Computed values

monoclinic Al₂NbO₅F (C2/m, monoclinic) was studied in r2SCAN+D4, where its V/N equals 11 Å³/atom.
orthorhombic InTaO₄ (P2₁2₁2, orthorhombic) was studied in r2SCAN meta-GGA, where its V/N equals 12 Å³/atom. In the lab, InTaO4 (P2/c) shows a volume of 11.98 Å³/atom (diffraction).
orthorhombic LaThTaO₆ (Cmc2₁, orthorhombic) was studied in r2SCAN meta-GGA, where its V/N equals 14 Å³/atom.
triclinic AsCl₂F (P-1, triclinic) was studied in r2SCAN+rVV10, where its V/N equals 25 Å³/atom.
TiTaP (P-62m) was studied in r2SCAN meta-GGA, where its V/N equals 15 Å³/atom.
Within r2SCAN meta-GGA, tetragonal HfFeInAl₄ (P4/mmm, tetragonal) is found to have a V/N of 17 Å³/atom.
Within r2SCAN+rVV10, Rb2Pt3Te4 (P63/mmc) is found to have a V/N of 34 Å³/atom.
Within r2SCAN meta-GGA, orthorhombic Ba₄O₃I₂ (Ibam, orthorhombic) is found to have a V/N of 32 Å³/atom.
Within r2SCAN meta-GGA, orthorhombic Ba₃P₄ (Fdd2, orthorhombic) is found to have a V/N of 30 Å³/atom. Measurements on it find a volume of 29.74 Å³/atom (diffraction).
Within GGA-PBE, cubic NaOH (P2₁3, cubic) is found to have a V/N of 13 Å³/atom. When NaOH (P21/m) is measured, the volume is 10.98 Å³/atom (diffraction).
orthorhombic Sr₆NiIn₂ (Immm, orthorhombic) was studied in r2SCAN meta-GGA, where its V/N equals 38 Å³/atom.
triclinic Sr₂Ni₅O₁₂ (P-1, triclinic) (no spin) was studied in r2SCAN+rVV10, where its V/N equals 12 Å³/atom.
rhombohedral ordered Sc₀.₅Al₀.₅N (R-3m, rhombohedral) was studied in r2SCAN meta-GGA, where its V/N equals 10 Å³/atom.
MoSeS (P-3m1) was studied in r2SCAN+D4, where its V/N equals 19 Å³/atom.
gamma-Na₂Ti₃Cl₈ was studied in GGA-PBE, where its V/N equals 22 Å³/atom. As measured, it has a volume of 22.04 Å³/atom (diffraction).
Within r2SCAN+rVV10, orthorhombic Tl₂GeTe₃ (Pnma, orthorhombic) is found to have a V/N of 32 Å³/atom.
hexagonal FeTiN₂ (P6₃/mmc, hexagonal) was studied in r2SCAN meta-GGA, where its V/N equals 10 Å³/atom.
Within GGA-PBE, NpRhSn (P-62m) is found to have a V/N of 21 Å³/atom.
monoclinic CaYbH₄ (P2₁/m, monoclinic) was studied in r2SCAN meta-GGA, where its V/N equals 11 Å³/atom.
monoclinic NbS₂Br₂ (C2/m, monoclinic) was studied in r2SCAN+rVV10, where its V/N equals 24 Å³/atom.
Within r2SCAN meta-GGA, Sc3Zr3C2S4 (R3m) is found to have a V/N of 16 Å³/atom.
rhombohedral ZrAl (R-3m, rhombohedral) was studied in r2SCAN meta-GGA, where its V/N equals 19 Å³/atom.
Within r2SCAN+rVV10, tetragonal Bi₄Au₂O₉ (P-42₁c, tetragonal) is found to have a V/N of 15 Å³/atom. In experiments on Bi4Au2O9 (Pbca), the volume is 15.05 Å³/atom (diffraction).
Within GGA-PBE, monoclinic YTaO₃(TeO₃) (P2₁, monoclinic) is found to have a V/N of 14 Å³/atom.
trigonal TlCoIO₆ (P312, trigonal) was studied in r2SCAN+U, where its V/N equals 12 Å³/atom.
ReO(PO4) (C2/c) was studied in r2SCAN meta-GGA, where its V/N equals 12 Å³/atom.
Within r2SCAN meta-GGA, RbK3S2 (Pn-3m) is found to have a V/N of 35 Å³/atom.
Within r2SCAN meta-GGA, hexagonal Li₃Fe₃GeAs₂ (P-62m, hexagonal) is found to have a V/N of 15 Å³/atom.
YTiSeS (P63mc) was studied in GGA-PBE, where its V/N equals 19 Å³/atom.
rhombohedral SrRhZn₂ (R-3m, rhombohedral) was studied in r2SCAN meta-GGA, where its V/N equals 19 Å³/atom.
Within PBE+U, tetragonal Mn₇O₈ (I4/mmm, tetragonal) is found to have a V/N of 12 Å³/atom.
tetragonal MnFePt₂ (I4/mmm, tetragonal) was studied in r2SCAN+rVV10, where its V/N equals 14 Å³/atom.